We ran HSE on InHg2CuSe4 in Pmn2_1 and found that its calculated smallest direct gap is 0.26 eV and its calculated Eg^SOC is 0.18 eV. We ran HSE on Ga2MgH8 in P-3m1 and found that its calculated smallest direct gap is 5.48 eV. We ran HSE on Zn2SnGeN4 in Pmn21 and found that its calculated smallest direct gap is 1.94 eV and its calculated Eg^SOC is 1.94 eV. When CdC4N2H10Cl4F6 in C2/c is calculated with HSE, the calculated smallest direct gap is 5.17 eV. When ZnGeN2 (Pna21) is measured, the band gap is 3.2 eV (powder, diffuse reflectance at room temperature) and the band gap is 3.4 eV (beta-NaFeO2-type orthorhombic, powder, UV-vis diffuse reflectance). When orthorhombic ZnGeN2 in Pna2_1 is calculated with HSE, the calculated smallest direct gap is 3.26 eV and the calculated Eg^SOC is 3.26 eV. When SnZnCu2S4 in I-4 is calculated with HSE, the calculated smallest direct gap is 1.31 eV. When ZnAg2SiTe4 in I-4 is calculated with r²SCAN+rVV10, the calculated smallest direct gap is 1.10 eV. When BiYO3 (defective fluorite-type cubic, Fm-3m) is measured, the smallest direct gap is 3.6 eV (film, spectroscopic ellipsometry and optical transmission). We ran HSE on BiYO3 in R3c and found that its calculated smallest direct gap is 4.46 eV. When In2Hg3Se6 in R3 is calculated with HSE, the calculated smallest direct gap is 0.95 eV. We ran HSE on Ca2CoSi2O7 in P-421m and found that its calculated smallest direct gap is 4.52 eV, its mass per unit volume is 3.30 g cm⁻³ and its energy above the convex hull of competing phases is 16 meV atom⁻¹. When K3SbS4 in I-43m is calculated with HSE, the calculated smallest direct gap is 3.50 eV and the calculated Eg^SOC is 3.35 eV. When CaCoOS in P63mc is calculated with HSE, the calculated smallest direct gap is 3.32 eV. When La6MoO12 in R-3 is calculated with HSE, the calculated smallest direct gap is 3.72 eV. When Ca4Al2Si2O11 in C2 is calculated with HSE, the calculated smallest direct gap is 6.62 eV. We ran HSE on Ga2Cs4Se5 in P-1 and found that its calculated smallest direct gap is 3.25 eV. When AlCu2BS4 in I-4 is calculated with HSE, the calculated smallest direct gap is 3.00 eV. We ran HSE on SnZnRb2Te4 in I-4 and found that its calculated smallest direct gap is 1.97 eV, its calculated Eg^SOC is 1.82 eV, its mass per unit volume is 4.44 g cm⁻³ and its energy above the convex hull of competing phases is 17 meV atom⁻¹. We ran HSE on AgMg2GaS4 in I-42m and found that its calculated smallest direct gap is 3.33 eV. We ran HSE on TiNa2P2 in Ibam and found that its calculated smallest direct gap is 1.02 eV. We ran HSE on ThCaN2 in R-3m and found that its calculated smallest direct gap is 2.24 eV. When PtS2 (P-3m1) is measured, the band gap is 0.95 eV. We ran HSE on 1T-PtS2 in P-3m1 and found that its calculated smallest direct gap is 1.68 eV and its calculated Eg^SOC is 1.42 eV. We ran HSE on Cd5OS4 in I-4 and found that its calculated smallest direct gap is 1.75 eV. In experiments on WSr2O5 (Pna21), the band gap is 4.0 eV (powder, UV-vis diffuse reflectance). We ran HSE on WSr2O5 in Pnma and found that its calculated smallest direct gap is 4.46 eV, its calculated Eg^SOC is 4.40 eV, its mass per unit volume is 6.64 g cm⁻³ and its energy above the convex hull of competing phases is 10 meV atom⁻¹. When ordered Mg0.5Hg0.25Cd0.25S in I-42m is calculated with HSE, the calculated smallest direct gap is 2.59 eV.